Within PBEsol, SrLa2P2Cl2 in Cc (-0.5% biaxial strain in the (001) plane) is found to have a lattice constant a of 9.061 Å, a lattice constant b of 12.56 Å, a c of 7.473 Å, a ρ of 4.649 g/cm³, a mean distance to the closest neighbouring atom of 2.870 Å and a distance from chlorine to the closest atom in its first coordination shell of 2.897 Å.
Within r2SCAN, Nb2Se3 in P21/m, No. 11 (uniaxially strained by -2.4% along [100]) is found to have a density of states within about 0.2 eV of the Fermi energy of 0.475 states/eV per atom.
As measured, CaTiO3 (Pnma) has a formation enthalpy of -1661 kJ/mol (298 K, Kubaschewski's thermochemical tables). Within SevenNet-l3i5+D3(BJ) (machine-learned potential), cubic CaTiO3 in Pm-3m is found to have an E_f of -3.17 eV/atom.
BaCaHfTiO6 in I-4, No. 82 was studied in PW91 (remark: doubtful: it includes the strain energy of another functional's geometry), where its E_f equals -3.35 eV/atom.
PbSrTi2O6 in Fm-3m, No. 225 was studied in MACE-MPA-0+D3(BJ) (machine-learned potential) (remark: without LO-TO splitting), where its highest optical phonon frequency at Γ equals 804 cm-1.
Within SevenNet-l3i5+D3(BJ) (machine-learned potential), Cs3BrI2 in C2/m, No. 12 ((010) in-plane biaxial strain of +3%) is found to have a strain energy per atom of 4.788 meV per atom and an average of the two in-plane principal stresses (tension taken as positive) of 0.512 GPa.
InAsAl2P4 in P3m1, No. 156 was studied in LDA, where its E_f equals -0.21 eV/atom.
Within PBE+D3(BJ), W2Mo2SSe7 in Pm is found to have a lattice constant a of 5.649 Å, a lattice constant b of 3.263 Å, a c of 12.70 Å, a ρ of 8.118 g/cm³, a mean distance to the closest neighbouring atom of 2.499 Å and a lattice parameter β (conventional cell) of 90.01 °.